When CrLaCl3F3 in Fmm2 is calculated with PBEsol+U (remark: doubtful), the hole effective mass (harmonic mean over directions) is 1.606 m₀.

We ran MACE-MPA-0+D3(BJ) (machine-learned potential) on a tellurium atom occupying an arsenic lattice site (Te_As) in In4PAsSb2 in P3m1 (1 in 4) and found that its substitution energy is 0.0 eV.

When a (110)-oriented film of Al5Cu2Ni2Ru (about 8 Å thick (on the ordered crystal's own axes)) is calculated with optB88-vdW, the workfunction is 5.0 eV.

When SnIn2Ti5 in I4/mmm is calculated with vdW-DF3-opt1, the D(E) averaged from about 0.4 eV below to about 0.4 eV above EF is 1.078 states/eV per atom.

We ran r²SCAN+D3(BJ) on HgS in Pnma and found that its atomic volume is 25 Å³ per atom. Experiment gives HgS (F-43m) a volume of 25.05 Å³/atom (diffraction).

When an isolated sheet of SnFBr in P2_1/m (2 layers) is calculated with hybrid DFT (HSE06) (remark: doubtful: the cells may differ in a second way, such as a distortion that only some of them made, so their differences needn't come from the stated change), the E_vac − E_VBM is 6.1 eV.

When PtAg3 in P-6m2 is calculated with BLYP, the D(E) averaged from about 0.4 eV below to about 0.4 eV above EF is 0.372 states/eV per atom.

We ran r²SCAN+SOC on a selenium atom occupying a sulfur lattice site (Se_S) in V2CS in R-3m (1 in 7) and found that its substitution energy is 0.8 eV.

When a selenium atom occupying a sulfur lattice site (Se_S) in celestite (SrSO4) (12.5% Se) is calculated with r²SCAN0, the calculated max. energy gap near EF is 8.594 eV and the calculated energy gap between occupied and unoccupied states is 8.594 eV.

We ran DFT (r2SCAN) on neutral interstitial phosphorus (P_i) in Al3InPAs3 in Pm (32-atom cell, from the pure elements) and found that its defect formation energy is 3.2 eV.

We ran SOGGA on Ba2Sr2Bi2S in I4/mmm (remark: doubtful: the cell and its end members may not have kept one structure) and found that its ΔH_mix relative to Sr4Bi2S (I4/mmm) and Ba4Bi2S (I4/mmm) is -74.02 meV/atom.

When Br substituting for O in reidite (ZrSiO4) in I41/a (1 in 16) is calculated with DFT-LDA, the net spin magnetization integrated over the cell is 0.997 μB and the largest on-site spin moment is 0.458 μB.

We ran DFT (PBEsol) on the (110) surface of YCrO4 in I41/amd (7.5 Å film) and found that its D(E) averaged from about 0.2 eV below to about 0.2 eV above EF is 0.576 states/eV per atom, its spin polarisation in the vicinity of the Fermi level is 99.11 % and its largest on-site spin moment is 1.502 μB.

We ran MACE-MPA-0 (machine-learned potential) on NiCa2 in Cmcm and found that its ΔHf is -0.1 eV/atom.

When SnPbBi2O6 in R3 is calculated with vdW-DF, the ΔHf is -1.3 eV/atom.

We ran DFT-LDA on the (11-20) surface of Hf2ZnC in R-3m (9.7 Å film) and found that its workfunction is 3.0 eV.